* tetragonal Sc3Au2In intermetallic [P4/mmm, #123]: rev-vdW-DF2 computed band gap 0.00 eV
* tetragonal manganese iron gallium nitride Mn2FeGaN [P4/mmm, #123]: DFT (PBEsol) (remark: doubtful: it relaxed to a cell whose proportions differ from the given one's by over 8%) computed band gap 0.00 eV
* B20 NiSi [P213], +1.5% shear strain between [001] and [110]: DFT (PBEsol) computed band gap 0.00 eV; vs expt.: unstrained NiSi (Pnma): band gap = 0 eV (metallic, no gap)
* tetragonal Sr4PBiS [I4mm, #107], at 2 GPa: HSEsol computed band gap 1.11 eV
* triclinic As2SO2 [P1, #1], P1 order with 56% unlike pairs: DD-RSH-CAM computed band gap 4.58 eV
* tetragonal aluminum indium gallium nitride AlIn2GaN4 [I-4, #82]: DFT (r2SCAN) computed band gap 1.36 eV
* monoclinic strontium manganese tungsten oxide Sr2MnWO6 [P21/c, #14], +0.8% biaxial strain in the (100) plane: r2SCAN+rVV10 (remark: not the ground state) computed band gap 0.81 eV
* monoclinic Zr2SOH2Br2 [Pm, #6]: DD-r2SCANH computed band gap 3.64 eV
* tetragonal Hf2Mn2CSi2 [I4/mmm, #139], spins ferromagnetic: DFT (r2SCAN) computed band gap 0.00 eV
* trigonal Mn2GeBr6 [P-31m, #162], P-31m order with 67% unlike pairs: hybrid DFT (HSE06) computed band gap 3.85 eV
* monoclinic strontium antimonide SrSb4 [P21/c, #14]: DFT (PBEsol) computed band gap 0.26 eV
* orthorhombic La2Co4MgZn intermetallic [Amm2, #38]: HISS (remark: doubtful: it relaxed to a cell whose proportions differ from the given one's by over 8%) computed band gap 0.00 eV
* triclinic C18H10Se4 [P-1, #2], on the lattice of C18H10Te4: DFT-LDA computed band gap 0.42 eV
* In5GaP4Sb2 [Cm], +1.6% biaxial strain in the (001) plane, other dimensions held: DFT (r2SCAN) (remark: doubtful: the gap is so narrow that the bands may be crossed or inverted) computed band gap 0.06 eV
* tetragonal Zr8W intermetallic [I4/mmm, #139], +1% biaxial strain in the (001) plane, other dimensions held: hybrid DFT (HSE06) computed band gap 0.00 eV
* tetragonal potassium sodium manganese hydride KNaMnH6 [I-4m2, #119]: DSH computed band gap 4.78 eV
* trigonal Rh2Mg3 intermetallic [P-3m1, #164]: DFT (r2SCAN) computed band gap 0.00 eV
* monoclinic tantalum niobium carbide TaNbC2 [Pm, #6]: DFT (PBEsol) computed band gap 0.00 eV
* tetragonal magnesium scandium aluminum telluride MgScAlTe4 [I-4, #82]: DFT (r2SCAN) computed band gap 1.65 eV
* tetragonal Mn3N2 (trimanganese dinitride) [I4/mmm, #139], +1% biaxial strain in the (001) plane: PBEsol+DMFT (remark: not the ground state) computed band gap 0.00 eV
* trigonal HgO (mercury monoxide) [P3221, #154]: r2SCAN+rVV10 computed band gap 1.35 eV; vs expt.: HgO (montroydite, Pnma): band gap = 1.9 eV
* tetragonal tantalum niobium selenide TaNbSe [P4mm, #99], on the lattice of TaNbS: N12-SX computed band gap 0.00 eV
* hexagonal Hf5Ta intermetallic [P-62m, #189]: HSE12s+SOC computed band gap 0.00 eV
* 1T-stannic selenide: rev-vdW-DF2 computed band gap 0.30 eV; vs expt.: band gap = 1.0 eV (n-type)
* rhombohedral palladium platinum antimonide PdPt2Sb2 [R-3m, #166], -2% uniaxial strain along [11-20]: DFT (PBEsol) computed band gap 0.00 eV
* rhombohedral silver copper selenide Ag3CuSe2 [R-3m, #166]: hybrid DFT (HSE06) computed band gap 2.29 eV
* rhombohedral Al2In3As2Sb3 [R3m, #160], -3% biaxial strain in the (0001) plane: r2SCANh computed band gap 0.25 eV
* trigonal Pt4VS3Se7 [P3m1, #156]: M06-SX computed band gap 0.00 eV
* trigonal TiSrP2O8 [P-3m1, #164]: BEEF-vdW computed band gap 2.16 eV; vs expt.: TiSrP2O8 (phase not stated): optical gap = 3.6 eV (UV absorption edge, UV-Vis absorption)
* CuAlTe2 [I-42d], -1.5% biaxial strain in the (001) plane: hybrid DFT (HSE06) computed band gap 2.27 eV; vs expt.: unstrained CuAlTe2 (I-42d): band gap = 2.06 eV
* perfluoromethane phase II, +1.5% biaxial strain in the (001) plane, other dimensions held: evGW0@r2SCAN computed band gap 15.15 eV
* tetragonal lead titanium oxide Pb2TiO4 [I4/mmm, #139], at 12 GPa: DFT (PBEsol) computed band gap 1.05 eV